crystal, space group, system, measured, functional, remark, result
L12 Fe₃Ge, -, "(111) surface, t_film = 4.1 Å", -, PBE, -, vacuum work function 4.69 eV
Ge2 Si1 Sn1, R3m, "neutral antisite silicon on the germanium sublattice (Si_{Ge}) (next to 3 Si and 1 Sn), 28 atoms per supercell, pure elements as reference", -, PBE, doubtful: it includes the strain energy of another functional's geometry, ΔEf 0.11 eV
HfZr4N5, I4/m, "(001) surface, 9.1 Å film", -, PBEsol, -, vacuum work function 2.21 eV
zincblende NbN, -, "(110) surface, t_film = 13.5 Å", "bulk NbN (Fm-3m): band gap 0 eV (a metal, no gap)", PBE, -, calculated bandgap energy 0.00 eV
MoSSe, P3m1, "sheet, 1 layer", -, LDA (VWN), -, calculated minimum direct band gap 1.679 eV
FeAl2B6, C2/m, "neutral B vacancy (site 2 of 3), 27-atom cell", -, optB88-vdW, -, N(E) within ~0.4 eV of EF 0.308 states/eV per atom; spin polarisation near the Fermi level -11.21 %; net magnetic moment of the simulation cell (spin only) 4.793 μ_B; maximum spin magnetic moment on a single atom 1.798 μ_B
Hf1 Li7 Na1 O6, P1, -, -, SevenNet-0 (machine-learned potential), -, formation energy from the elements -2.16 eV per atom
1T-TiSe₂, -, "isolated sheet, number of layers: 4", -, LDA, doubtful, vacuum work function 5.62 eV